DFT results

Calculations on Sn2AgNi2Pd (Cmmm) (+1.6% biaxial strain in the (100) plane) with r2SCAN yield a length of lattice vector a of 5.383 angstrom, a unit-cell parameter b of 9.439 angstrom, a unit-cell parameter c of 4.269 angstrom, a theoretical density of 8.714 g/cc, an avg. NN distance r_NN of 2.642 angstrom and a shortest Pd–neighbor distance in the first coordination shell of 2.691 angstrom.
With r2SCAN+D3(BJ), we obtain for TiF (R-3m) (at 1.5 GPa) a length of lattice vector a of 2.935 angstrom, a unit-cell parameter c of 20.26 angstrom, a theoretical density of 4.407 g/cc, an avg. NN distance r_NN of 2.086 angstrom, a shortest F–neighbor distance in the first coordination shell of 2.086 angstrom and a longest center-to-vertex distance in the F coordination polyhedron of 2.086 angstrom.
With r2SCAN, we obtain for ScB3N4 (Pm) a length of lattice vector a of 4.456 angstrom, a unit-cell parameter b of 2.645 angstrom, a unit-cell parameter c of 5.535 angstrom, a theoretical density of 3.396 g/cc, an avg. NN distance r_NN of 1.556 angstrom and a lattice angle β of the conventional cell of 90.83 deg.
With r2SCAN, we obtain for BaCaBeSb2 (Cmc21) a length of lattice vector a of 4.557 angstrom, a unit-cell parameter b of 17.98 angstrom, a unit-cell parameter c of 7.358 angstrom, a theoretical density of 4.737 g/cc, an avg. NN distance r_NN of 2.914 angstrom and a shortest Be–neighbor distance in the first coordination shell of 2.663 angstrom.
Calculations on Pt3Se4Te2 (P3m1) (at 0.5 GPa) with r2SCAN+D3(BJ) yield a length of lattice vector a of 3.849 angstrom, a unit-cell parameter c of 15.19 angstrom, a theoretical density of 9.857 g/cc, an avg. NN distance r_NN of 2.572 angstrom, a shortest Se–neighbor distance in the first coordination shell of 2.540 angstrom and a longest center-to-vertex distance in the Se coordination polyhedron of 2.566 angstrom.
Calculations on Rh2LuCa (Cmmm) with r2SCAN yield a length of lattice vector a of 4.740 angstrom, a unit-cell parameter b of 4.746 angstrom, a unit-cell parameter c of 6.797 angstrom, a theoretical density of 9.141 g/cc, an avg. NN distance r_NN of 2.878 angstrom and an avg. distance from Lu to its 8 NNs of 2.839 angstrom.
With HSE06, we obtain for MgNaAsO4 (I-4) (at 20 GPa) a length of lattice vector a of 5.129 angstrom, a unit-cell parameter c of 6.037 angstrom, a theoretical density of 3.893 g/cc and an avg. NN distance r_NN of 1.760 angstrom.
Calculations on Ga2InTe2Se (Cm) (+3% biaxial strain in the (001) plane) with r2SCAN+D3(BJ) yield a length of lattice vector a of 17.95 angstrom, a unit-cell parameter b of 4.192 angstrom, a unit-cell parameter c of 10.86 angstrom, a theoretical density of 5.084 g/cc, an avg. NN distance r_NN of 2.573 angstrom and a shortest Se–neighbor distance in the first coordination shell of 2.460 angstrom.
Calculations on HfInPd2 (Cmmm) with r2SCAN yield a length of lattice vector a of 4.764 angstrom, a unit-cell parameter b of 4.767 angstrom, a unit-cell parameter c of 6.381 angstrom, a theoretical density of 11.60 g/cc, an avg. NN distance r_NN of 2.830 angstrom and an avg. distance from Hf to its 8 NNs of 2.792 angstrom.
Calculations on Mo2SiGe3 (Cm) with r2SCAN yield a length of lattice vector a of 8.738 angstrom, a unit-cell parameter b of 3.289 angstrom, a unit-cell parameter c of 6.585 angstrom, a theoretical density of 8.293 g/cc, an avg. NN distance r_NN of 2.632 angstrom and a lattice angle β of the conventional cell of 112.1 deg.
Calculations on Pt3TeS5 (Cm) (-1.5% uniaxial strain along [010]) with r2SCAN+D3(BJ) yield a length of lattice vector a of 12.36 angstrom, a unit-cell parameter b of 3.573 angstrom, a unit-cell parameter c of 8.223 angstrom, a theoretical density of 8.096 g/cc, an avg. NN distance r_NN of 2.412 angstrom and a shortest Pt–neighbor distance in the first coordination shell of 2.365 angstrom.
Measurements on unstrained Ag5Sr (P6/mmm) find a = 5.644, c = 4.631 Å (diffraction). Measurements on unstrained Ag5Sr (hexagonal, P6/mmm) find a density of 8.16 g/cm³. Calculations on Ag5Sr (P6/mmm) (+3% biaxial strain in the (11-20) plane) with r2SCAN yield a length of lattice vector a of 5.778 angstrom, a unit-cell parameter c of 4.766 angstrom, a theoretical density of 7.787 g/cc, an avg. NN distance r_NN of 2.903 angstrom, a shortest Ag–neighbor distance in the first coordination shell of 2.764 angstrom and a longest center-to-vertex distance in the Ag coordination polyhedron of 2.945 angstrom.
Measurements on PbAg2O2 (C2/c) find b = 8.704 Å (crystal structure refinement, on the paper's own axes). Calculations on PbAg2O2 (C2/c) with PBEsol yield a length of lattice vector a of 8.596 angstrom, a unit-cell parameter b of 8.685 angstrom, a unit-cell parameter c of 6.024 angstrom, a theoretical density of 8.874 g/cc, an avg. NN distance r_NN of 2.110 angstrom and a lattice angle β of the conventional cell of 130.8 deg.
With r2SCAN, we obtain for Ag3Al5 (Cmm2) a length of lattice vector a of 5.779 angstrom, a unit-cell parameter b of 7.988 angstrom, a unit-cell parameter c of 5.687 angstrom, a theoretical density of 5.801 g/cc and an avg. NN distance r_NN of 2.787 angstrom.
Experiment gives Mn4N (Pm-3m) at ambient pressure a = 3.857 Å (298 K) and a density of 6.789 g/cm³ (X-ray density). With r2SCAN, we obtain for antiperovskite Mn4N (at 3 GPa) a length of lattice vector a of 3.950 angstrom, a theoretical density of 6.298 g/cc, an avg. NN distance r_NN of 2.139 angstrom, a shortest Mn–neighbor distance in the first coordination shell of 1.975 angstrom, a longest center-to-vertex distance in the Mn coordination polyhedron of 2.793 angstrom and a (V − V_0)/V_0 of -2.519 %.
With r2SCAN, we obtain for Ga2InP3 (P3m1) (-1.6% biaxial strain in the (0001) plane) a length of lattice vector a of 3.895 angstrom, a unit-cell parameter c of 9.814 angstrom, a theoretical density of 4.472 g/cc, an avg. NN distance r_NN of 2.376 angstrom, a shortest Ga–neighbor distance in the first coordination shell of 2.345 angstrom and a longest center-to-vertex distance in the Ga coordination polyhedron of 2.379 angstrom.
Measurements on unstrained PtV (P4/mmm) find a = 2.694, c = 3.88 Å (diffraction). Calculations on PtV (P4/mmm) (-1% biaxial strain in the (001) plane) with r2SCAN yield a length of lattice vector a of 2.658 angstrom, a unit-cell parameter c of 3.913 angstrom, a theoretical density of 14.78 g/cc, an avg. NN distance r_NN of 2.658 angstrom, a shortest Pt–neighbor distance in the first coordination shell of 2.658 angstrom and a longest center-to-vertex distance in the Pt coordination polyhedron of 2.713 angstrom.
Calculations on NiIrGe4 (P4/mmm) with r2SCAN yield a length of lattice vector a of 4.106 angstrom, a unit-cell parameter c of 5.763 angstrom, a theoretical density of 9.251 g/cc and an avg. NN distance r_NN of 2.485 angstrom.
With r2SCAN, we obtain for AlIrRuHf (F-43m) (+2% uniaxial strain along [111]) a length of lattice vector a of 6.262 angstrom, a theoretical density of 13.50 g/cc, an avg. NN distance r_NN of 2.694 angstrom, a shortest Al–neighbor distance in the first coordination shell of 2.693 angstrom, a longest center-to-vertex distance in the Al coordination polyhedron of 2.767 angstrom and an average strain perpendicular to the loading direction of -0.524 %.
With r2SCAN, we obtain for AgNi4Sn (F-43m) a length of lattice vector a of 6.800 angstrom, a theoretical density of 9.744 g/cc, an avg. NN distance r_NN of 2.542 angstrom and an avg. distance from Ni to its 6 NNs of 2.404 angstrom.
With r2SCAN+rVV10, we obtain for MoVTe4 (P-6m2) (-1.5% uniaxial strain along [1-100]) a length of lattice vector a of 3.536 angstrom, a unit-cell parameter c of 14.10 angstrom, a theoretical density of 7.078 g/cc, an avg. NN distance r_NN of 2.700 angstrom, a shortest Te–neighbor distance in the first coordination shell of 2.686 angstrom and a longest center-to-vertex distance in the Te coordination polyhedron of 2.727 angstrom.
With r2SCAN, we obtain for InB3N4 (P-43m) (at 12 GPa) a length of lattice vector a of 3.959 angstrom, a theoretical density of 5.440 g/cc, an avg. NN distance r_NN of 1.688 angstrom, a shortest N–neighbor distance in the first coordination shell of 1.651 angstrom, a longest center-to-vertex distance in the N coordination polyhedron of 1.651 angstrom and a (V − V_0)/V_0 of -3.893 %.
Experimentally, VF4 (P21/c) has a density of 3.15 g/cm³ (293 K, pyknometry). Calculations on VF4 (P21/c) with r2SCAN+rVV10 yield a length of lattice vector a of 5.207 angstrom, a unit-cell parameter b of 4.909 angstrom, a unit-cell parameter c of 5.315 angstrom, a theoretical density of 3.515 g/cc, an avg. NN distance r_NN of 1.806 angstrom and a lattice angle β of the conventional cell of 118.0 deg.
With r2SCAN, we obtain for Cd7S5Te2 (R3m) a length of lattice vector a of 4.288 angstrom, a unit-cell parameter c of 73.78 angstrom, a theoretical density of 5.099 g/cc and an avg. NN distance r_NN of 2.581 angstrom.
With r2SCAN, we obtain for Bi5Ti2O12 (C2/m) a length of lattice vector a of 12.63 angstrom, a unit-cell parameter b of 6.060 angstrom, a unit-cell parameter c of 7.296 angstrom, a theoretical density of 8.297 g/cc, an avg. NN distance r_NN of 2.121 angstrom and a lattice angle β of the conventional cell of 107.2 deg.
Calculations on wolframite-type MoNiO4 (-1% biaxial strain in the (001) plane) with HSE06 (remark: not the ground state) yield a length of lattice vector a of 4.557 angstrom, a unit-cell parameter b of 5.632 angstrom, a unit-cell parameter c of 4.885 angstrom, a theoretical density of 5.791 g/cc, an avg. NN distance r_NN of 1.846 angstrom and a shortest Mo–neighbor distance in the first coordination shell of 1.767 angstrom.
With r2SCAN, we obtain for Be4NaAs3 (R-3m) a length of lattice vector a of 3.778 angstrom, a unit-cell parameter c of 31.08 angstrom, a theoretical density of 3.680 g/cc and an avg. NN distance r_NN of 2.320 angstrom.
As measured, BaSiF6 (R-3m) has a density of 4.29 g/cm³ (294 K). With r2SCAN, we obtain for BaSiF6 (Fm-3m) a length of lattice vector a of 8.566 angstrom, a theoretical density of 2.953 g/cc, an avg. NN distance r_NN of 1.806 angstrom, a shortest Si–neighbor distance in the first coordination shell of 1.694 angstrom and a longest center-to-vertex distance in the Si coordination polyhedron of 1.694 angstrom.
With r2SCAN, we obtain for TaTiC (R3m) a length of lattice vector a of 3.101 angstrom, a unit-cell parameter c of 14.61 angstrom, a theoretical density of 9.860 g/cc and an avg. NN distance r_NN of 2.128 angstrom.
In the lab, Cu2SnTe3 (tetragonal) shows a density of 6.21 g/cm³. Calculations on Cu2SnTe3 (Cm) with r2SCAN yield a length of lattice vector a of 7.484 angstrom, a unit-cell parameter b of 12.98 angstrom, a unit-cell parameter c of 4.363 angstrom, a theoretical density of 6.060 g/cc, an avg. NN distance r_NN of 2.610 angstrom and an avg. distance from Sn to its 4 NNs of 2.825 angstrom.
With r2SCAN, we obtain for BiNbK2O6 (Fm-3m) a length of lattice vector a of 8.159 angstrom, a theoretical density of 5.822 g/cc and an avg. NN distance r_NN of 2.174 angstrom.
Measurements on SiS2 (Ibam) find a = 5.564 Å (structure determination, on the paper's own axes). Measurements on unstrained SiS2 (orthorhombic, Ibam) find a density of 2.04 g/cm³. Calculations on orthorhombic SiS2 (+1.5% uniaxial strain along [100]) with HSE06+D3 yield a length of lattice vector a of 5.648 angstrom, a unit-cell parameter b of 10.08 angstrom, a unit-cell parameter c of 5.535 angstrom, a theoretical density of 1.943 g/cc, an avg. NN distance r_NN of 2.126 angstrom and a shortest Si–neighbor distance in the first coordination shell of 2.126 angstrom.